Simulation summary

Crystal & Space group & Case & Theory & Remark & Result & expt. \\
\hline
Hf$_8$C$_2$N$_3$ & C2/m & neutral missing carbon atom (v$_{C}$), 26-atom cell, from the pure elements & SevenNet-l3i5 (machine-learned potential) & - & E$_{form}$ 1.8 eV & - \\
Al4GaInSb6 & P1 & Sn dopant on an Al site (SnAl) (site 3 of 4), 1 in 8 & r2SCAN & - & unit-cell parameter a 4.453 Å; b 7.709 Å; c-axis lattice parameter 11.72 Å; avg. dopant–NN distance (4 neighbors) 2.860 Å; change in average atomic volume 2.556 % & - \\
Mg$_2$FeTaO$_6$ & R3 & - & r²SCAN+rVV10 & not the ground state; doubtful: it includes the strain energy of another functional's geometry & formation enthalpy -2.8 eV per atom & - \\
ordered BaAg$_2$Ga$_{1.5}$Al$_{0.5}$ & C222 & - & HSE06 & doubtful: the cells may differ in a second way, such as a distortion that only some of them made, so their differences needn't come from the stated change & DOS within ~0.4 eV of E$_F$ 0.512 states/eV per atom & - \\
Al$_2$B$_4$N$_5$As & Cm & - & HSE06 & - & calculated maximum gap around the Fermi energy 0.617 eV; calculated energy gap between occupied and unoccupied states 0.617 eV & - \\
AsSeCl & C2/m & sheet, 1 layer & PET-OMat-S+D3(BJ) (machine-learned potential) & - & cleaving energy 0.3 J/m^2 & - \\
TaIr$_7$ & Fm-3m & neutral carbon interstitial (C$_{i}$), 32-atom cell, Ta-rich & LDA & doubtful: it includes the strain energy of another functional's geometry & E$_{form}$ 1.5 eV & - \\
KCN6O2 & P-1 & B substituting for C, 1 in 4 & r2SCAN & - & energy of substitution 0.1 eV & - \\
CsK$_2$Au$_2$ & Cmc2$_1$ & (100) slab, 10.3 Å film & r2SCAN & - & E$_{vac}$ − E$_F$ 2.1 eV & - \\
YZnGa$_2$ & P4/mmm & - & r²SCAN+SOC & - & DOS within ~0.4 eV of E$_F$ 0.317 states/eV per atom & - \\
Co$_3$PtNi$_2$ & - & (001) film, about 10 Å thick, with Ru for the outermost Co & PBEsol & - & mean nearest-neighbour distance 2.488 Å; thickness excluding van der Waals radii 9.068 Å; nearest-neighbor distance between a substituted site and the rest of the film 2.541 Å & - \\
ZrTa$_2$ & Fd-3m & neutral missing zirconium atom (v$_{Zr}$), 24-atom cell, Ta-rich & r2SCAN & - & E$_{form}$ 4.3 eV & - \\
TaPtNiCu & I-4m2 & (100) surface, 3.8 Å film & r2SCAN & - & mean nearest-neighbour distance 2.499 Å; z$_{max}$ − z$_{min}$ of the slab's atomic positions 2.401 Å; shortest interatomic distance 2.431 Å & - \\
K$_2$SBr$_3$Cl$_3$ & Fmm2 & - & r2SCAN & - & average volume per atom 28 Å^3/atom & - \\
Si$_4$CGe$_3$ & Pmm2 & neutral missing silicon atom (v$_{Si}$) (next to 4 Ge), 32-atom cell & r2SCAN & - & calculated energy gap between occupied and unoccupied states 0.000 eV & - \\
Au$_2$SnBi$_2$ & P-1 & mercury dopant on a gold site (Hg$_{Au}$) (7-fold site), 1 in 12 & LDA & - & DOS within ~0.4 eV of E$_F$ 0.450 states/eV per atom & - \\
Nb$_2$Ni & C2/m & - & PBEsol & - & DOS within ~0.4 eV of E$_F$ 0.852 states/eV per atom & - \\
Sr2Zn3Ga4Si & P-4m2 & neutral Ga vacancy (site 1 of 3), 30-atom cell & PBEsol & - & DOS within ~0.4 eV of E$_F$ 0.336 states/eV per atom & - \\
Cd$_2$P$_3$I & C2/c & (010) slab, 13.9 Å film & HSE06 & - & calculated energy band gap 0.9 eV & bulk Cd2P3I (C2/c): band gap = 1.74 eV (powder) \\
Y$_2$AgZn$_3$Ga$_4$ & P-4m2 & cadmium dopant on a zinc site (Cd$_{Zn}$) (4-fold site), 1 in 12 & r²SCAN+D3(BJ) & - & energy of substitution 0.3 eV & - \\
calcium squarate & I4$_1$/amd & neutral missing oxygen atom (v$_{O}$), 36-atom cell, from the pure elements & HSE06 & - & E$_{form}$ 4.5 eV & - \\
TiPd & P4/mmm & (110) slab, 15.8 Å film & HISS & - & DOS within ~0.2 eV of E$_F$ 0.681 states/eV per atom & - \\
TiTe & Pnma & (100) surface, 10.1 Å film & PBEsol & - & surface energy per unit area 1.6 J/m^2 & - \\
LaY$_5$N$_6$ & C2/m & scandium dopant on an yttrium site (Sc$_{Y}$) (site 2 of 3), 1 in 20 & HSE06 & - & energy of substitution 0.1 eV & - \\
Hf$_2$Ni$_4$ZnIn & - & (10-10) film, about 7 Å thick, with Pd for the outermost Ni & r2SCAN & - & DOS within ~0.2 eV of E$_F$ 0.643 states/eV per atom & - \\
TiNb$_2$Cu & P4mm & - & HSE06 & doubtful: it includes the strain energy of another functional's geometry & formation enthalpy 0.1 eV per atom & - \\
RhNiAl2 & Fm-3m & - & PBEsol & - & min. optical phonon freq. at Γ (imag. as negative) 169.0 1/cm & - \\
NiBi$_2$O$_6$ & P4$_2$/mnm & - & r2SCAN & - & DOS within ~0.4 eV of E$_F$ 0.337 states/eV per atom; spin polarization P close to the Fermi level -8.14 % & - \\
Sc$_2$TaCo$_3$ & P4/mmm & - & HSE06 & doubtful: the cell isn't fully relaxed & magnetic moment 0.4 Bohr magnetons per atom & - \\
ordered In$_{0.75}$Ga$_{0.25}$Se$_{0.75}$S$_{0.25}$ & - & lead dopant on a gallium site (Pb$_{Ga}$) in a sheet, 1 in 4 & r²SCAN+rVV10 & - & E$_{vac}$ − E$_F$ 5.1 eV & - \\
NbMo2 & Fd-3m & - & RPA@r²SCAN & - & formation enthalpy 0.1 eV per atom & - \\
digallium trisulfide & Cm & zinc dopant on a gallium site (Zn$_{Ga}$) (site 4 of 4), 1 in 12 & r²SCAN+D3(BJ) & doubtful: it includes the strain energy of another functional's geometry & energy of substitution 0.4 eV & - \\